{"compound": "GeSb2Te4", "system": "sheet, +2% uniaxial strain along a shortest lattice vector, other dimensions held", "method": "HSE06@PBE", "ionization potential [eV]": 5.19}
{"compound": "SnSi11", "space_group": "Cm", "method": "HSE06@PBE", "remark": "doubtful: the step to a band edge, which was taken from another method's bands, may not hold here", "theoretical band gap [eV]": 0.77}
{"compound": "In4P3As", "space_group": "Cm", "method": "GFN1-xTB (tight binding)", "volume [Å³ per atom]": 26.9}
{"compound": "ordered Nb0.5Ta0.5VSi2", "space_group": "Pmmm", "system": "external pressure of 4 GPa", "method": "PET-OMAD-S (machine-learned potential)", "volume [Å³ per atom]": 13.8}
{"compound": "ordered CuIn0.5Ga0.5O2", "space_group": "P-3m1", "method": "RPBE", "shear modulus (Hill average) [GPa]": 36.31, "Young's modulus (Hill average) [GPa]": 98.66, "elastic constant C11 [GPa]": 156.7, "elastic constant C12 [GPa]": 70.33, "elastic constant C13 [GPa]": 79.46}
{"compound": "ordered Ge0.25Si0.75O2", "space_group": "P3", "method": "rigid-ion Morse (force field)", "volume [Å³ per atom]": 17.6}
{"compound": "Sc2GaAl2P5", "space_group": "Imm2", "method": "SevenNet-0 (machine-learned potential)", "formation energy [eV per atom]": -0.71}
{"compound": "NbReS4", "space_group": "R3m", "system": "external pressure of 1.5 GPa", "method": "DFT (PBE)", "net magnetic moment [μB per atom]": 0.04}
{"compound": "B2 RuGa", "space_group": "Pm-3m", "method": "DFT-LDA", "formation energy [eV per atom]": -0.32, "experimental value": "formation enthalpy = -70.8 kJ/mol (powder, high-temperature direct synthesis calorimetry)"}
{"compound": "InGa2Sb3", "space_group": "Cmc21", "method": "SevenNet-l3i5 (machine-learned potential)", "formation energy [eV per atom]": -0.13}
{"compound": "ordered PdGe0.25Si0.75", "space_group": "Pm", "system": "constrained to the Ni4GeSi3 lattice", "method": "r2SCAN+rVV10", "density of states within about 0.2 eV of the Fermi level [states/eV per atom]": 0.194}
{"compound": "YPt2InBi", "space_group": "P4/nmm", "method": "PET-MAD-S 1.6 (machine-learned potential)", "remark": "doubtful: it relaxed to a cell whose proportions differ from the given one's by over 8%", "volume [Å³ per atom]": 23.8}
{"compound": "YInAl2N4", "space_group": "P2/m", "method": "DFT (PBEsol)", "hole mass (harmonic mean over directions) [m_e]": 0.577, "shear modulus (Hill average) [GPa]": 123.8, "Young's modulus (Hill average) [GPa]": 309.2, "Poisson's ratio (Hill average)": 0.248, "longitudinal speed of sound in a polycrystal [km/s]": 7.842}
{"compound": "Mo4N3", "space_group": "I4/mmm", "method": "DFT-LDA", "theoretical band gap [eV]": 0.00}
{"compound": "Ni3Ag3Sn2", "space_group": "Amm2", "method": "vdW-DF-cx", "formation energy [eV per atom]": 0.10}
{"compound": "SrAl2TiO6", "space_group": "P4/mmm", "method": "DFT (PBEsol)", "density [g/cm³]": 4.847, "mean distance to the nearest neighbour [Å]": 1.959, "lattice constant a [Å]": 3.659, "lattice constant c [Å]": 7.305, "mean distance from the Ti site to its 12 nearest neighbours [Å]": 2.470}
{"compound": "wurtzite cadmium sulfide", "space_group": "P6_3mc", "system": "external pressure of 2 GPa", "method": "DFT (PBEsol)", "remark": "doubtful", "static dielectric constant": 9.2, "experimental value": "CdS (P63mc) at ambient pressure: static permittivity = 9.1"}
{"compound": "tetragonal lead titanate", "space_group": "P4mm", "system": "+1.6% isotropic strain within the (001) plane", "method": "HSE06 hybrid DFT", "theoretical band gap [eV]": 2.85}
{"compound": "TiVO4", "space_group": "I-4m2", "system": "+2.25% isotropic strain within the (110) plane", "method": "PET-OMat-S (machine-learned potential)", "volume [Å³ per atom]": 11.8}
{"compound": "GeSb2STe3", "system": "isolated sheet, in-plane uniaxial ε = -3%, ⊥ shortest lattice translation", "method": "DFT (PBE)", "remark": "doubtful: the k-points may have missed a band edge, or a crossing of bands", "hole mass (harmonic mean over directions) [m_e]": 0.233}
{"compound": "PbHgS2", "space_group": "R-3m", "method": "DFT (PBEsol)", "remark": "doubtful: the cell is unstable against strain in DFT", "elastic constant C11 [GPa]": 88.68, "elastic constant C12 [GPa]": 68.45, "elastic constant C13 [GPa]": 55.62, "elastic constant C33 [GPa]": 90.35, "elastic constant C44 [GPa]": 6.68}
{"compound": "B1 zinc telluride", "method": "AM05", "volume [Å³ per atom]": 22.4, "experimental value": "ZnTe (F-43m): volume = 28.08 Å³/atom (diffraction)"}
{"compound": "lanthanum scandate", "space_group": "P3m1", "method": "r2SCAN meta-GGA", "mean electron effective mass [electron masses]": 1.03}
{"compound": "Pb4Ti2Sb2O13", "space_group": "Imm2", "system": "+0.75% isotropic strain within the (100) plane", "method": "PET-OMat-S (machine-learned potential)", "energy relative to the unstrained cell [meV/atom]": 1.152, "mean in-plane stress, positive in tension [GPa]": 1.719}
{"compound": "Fe2CoPtB2", "space_group": "Pma2", "method": "DFT (PBEsol)", "net magnetic moment [μB per atom]": 0.83}
{"compound": "Pd2CoNiGe2", "space_group": "P-6m2", "method": "DFT (PBEsol)", "lattice constant a [Å]": 4.068, "lattice constant c [Å]": 5.417, "density [g/cm³]": 10.17, "mean distance to the nearest neighbour [Å]": 2.465}
{"compound": "ordered Hf0.5Ti0.5Se2", "system": "isolated sheet", "method": "PET-OMat-S (machine-learned potential)", "lowest optical phonon at the zone centre (negative if imaginary) [cm⁻¹]": -88.58}
{"compound": "zinc-blende GaP", "space_group": "F-43m", "method": "DFT (PBE)", "shear modulus (Hill average) [GPa]": 49.08, "Young's modulus (Hill average) [GPa]": 122.0, "elastic constant C11 [GPa]": 125.2, "elastic constant C12 [GPa]": 55.88, "elastic constant C44 [GPa]": 62.00, "Poisson's ratio (Hill average)": 0.243, "experimental value": "shear modulus = 56.5 GPa, Young's modulus = 142.9 GPa (zincblende, isotropic polycrystal average), C11 = 140.5 GPa (cubic), C12 = 65.2 GPa (zinc blende), C44 = 70.47 GPa (zincblende, single crystal, 300 K, n-type, 1-8e16 cm-3), Poisson's ratio = 0.31 (single crystal)"}
{"compound": "SnGe", "space_group": "P63mc", "method": "LAK", "remark": "doubtful: it includes the strain energy of another functional's geometry", "energy relative to the P2/c structure [meV/atom]": -382.1}
{"compound": "In4Al2P3Sb3", "space_group": "P3m1", "system": "uniaxial strain ∥ [0001]: +0.75%", "method": "DFT (PBEsol)", "volume [Å³ per atom]": 28.2}
{"compound": "ordered Ga0.5Al0.5As", "space_group": "P3m1", "system": "+4.5% isotropic strain within the (0001) plane", "method": "DFT (PBEsol)", "lattice constant a [Å]": 4.191, "lattice constant c [Å]": 19.44, "density [g/cm³]": 4.154, "mean distance to the nearest neighbour [Å]": 2.482, "shortest distance from As to its first shell of neighbours [Å]": 2.477, "longest distance from As to its first shell of neighbours [Å]": 2.540}
{"compound": "GeSi2O6", "space_group": "C222", "method": "DFT (PBE)", "volume [Å³ per atom]": 15.0}